{"compound": "Al2PCl2Br", "space_group": "P2/m", "system": "+4.5% shear strain between [001] and [010]", "method": "LAK", "remark": "doubtful: the cell may not be fully relaxed", "calculated smallest direct gap [eV]": 2.498}
{"compound": "LaOI", "space_group": "P4/nmm, No. 129", "method": "GW (G₀W₀@PBE)", "remark": "doubtful", "calculated smallest direct gap [eV]": 6.084, "measured": "optical gap 4.82 eV (powder, diffuse reflectance edge)"}
{"compound": "Sc4InN5", "space_group": "I4/m", "method": "r2SCAN meta-GGA", "calculated smallest direct gap [eV]": 1.840}
{"compound": "Rb2TeCl3Br3", "space_group": "R3m", "method": "LAK", "calculated smallest direct gap [eV]": 2.739}
{"compound": "HfPtS₂Se₂", "space_group": "P2/m, No. 10", "method": "HSE06@PBE", "calculated smallest direct gap [eV]": 1.443}
{"compound": "WTeMo₂O₁₂", "space_group": "Cm, No. 8", "system": "-0.5% biaxial strain parallel to (001)", "method": "DFT (PBEsol)", "calculated smallest direct gap [eV]": 0.896}
{"compound": "BiTeCl", "space_group": "P6₃mc, No. 186", "system": "-1% biaxial strain parallel to (0001)", "method": "HSE06@PBE", "calculated smallest direct gap [eV]": 1.816, "measured": "unstrained BiTeCl (polar hexagonal layered, P63mc): band gap 0.7 eV (optical spectroscopy)"}
{"compound": "GeSi₂N₄", "space_group": "Pm, No. 6", "system": "under uniaxial strain of +1.5% in the [100] direction", "method": "HSE06@PBE", "calculated smallest direct gap [eV]": 4.996}
{"compound": "ordered Cd₀.₂₅Hg₀.₂₅Zn₀.₅S", "space_group": "P3m1, No. 156", "method": "DFT (PBEsol)", "calculated smallest direct gap [eV]": 0.702}
{"compound": "ordered AlP₀.₅As₀.₅", "space_group": "Pm, No. 6", "system": "+1.6% strain along [010], no Poisson relaxation", "method": "HSE06@PBE", "calculated smallest direct gap [eV]": 2.046}
{"compound": "Ba₂BiTaO₆", "space_group": "Amm2, No. 38", "system": "lattice parameters set to Pb₂BiTaO₆ values", "method": "r2SCAN meta-GGA", "calculated smallest direct gap [eV]": 1.495, "measured": "Ba2BiTaO6 (R-3): band gap 3.2 eV (film, 40 nm, optical absorption)"}
{"compound": "GeBi2Te4", "space_group": "R-3m", "method": "B3LYP", "calculated smallest direct gap [eV]": 1.347, "measured": "band gap 0.23 eV"}
{"compound": "Y₂O₃", "space_group": "P3̄m1, No. 164", "system": "lattice parameters set to La₂O₃ values", "method": "PBE0", "calculated smallest direct gap [eV]": 5.723, "measured": "unstrained Y2O3 (Ia-3): band gap 5.6 eV (approximate value)"}
{"compound": "TlAg₃Se₂", "space_group": "C2/m, No. 12", "method": "DFT (PBEsol)", "calculated smallest direct gap [eV]": 0.372}
{"compound": "rock-salt NaF", "space_group": "Fm-3m", "method": "GW (G₀W₀@PBE)", "calculated smallest direct gap [eV]": 10.42, "measured": "band gap 11.5 eV"}
{"compound": "SnZnO2", "space_group": "P4mm", "method": "PBE0@PBE", "calculated smallest direct gap [eV]": 3.075}
{"compound": "ordered Ge₀.₅Si₀.₅O₂", "space_group": "P4̄2₁m, No. 113", "method": "HSE06@PBE", "calculated smallest direct gap [eV]": 4.817}
{"compound": "Hf3ZrO8", "space_group": "Amm2", "method": "HSEsol", "calculated smallest direct gap [eV]": 6.023}
{"compound": "BeSO₄", "space_group": "F4̄3m, No. 216", "method": "PBE+D3(BJ)", "calculated smallest direct gap [eV]": 6.131}
{"compound": "1T-SnSe2", "space_group": "P-3m1", "method": "GW (G₀W₀@PBE)", "calculated smallest direct gap [eV]": 1.718, "measured": "smallest direct gap 1.97 eV (CdI2 type, single crystal, 77 K, allowed direct transitions, optical absorption edge)"}
{"compound": "wurtz-stannite Li₂CdSnS₄", "method": "DFT (PBEsol)", "calculated smallest direct gap [eV]": 1.937, "measured": "band gap 3.26 eV (orthorhombic)"}
{"compound": "rock-salt PbSe", "method": "AM05", "calculated smallest direct gap [eV]": 0.271, "measured": "smallest direct gap 0.29 eV (rocksalt, 300 K, direct)"}
{"compound": "AlGa₂N₃", "space_group": "Cc, No. 9", "method": "PBE0@PBE", "calculated smallest direct gap [eV]": 4.485, "measured": "AlGa2N3 (alloy, P63mc): band gap 4.09 eV (film, photoluminescence peak)"}
{"compound": "ZrSnS₄", "system": "2D sheet, uniaxial strain of +2.4% in the sheet plane, transverse to the shortest primitive vector, no Poisson relaxation", "method": "HSE06@PBE", "calculated smallest direct gap [eV]": 1.772}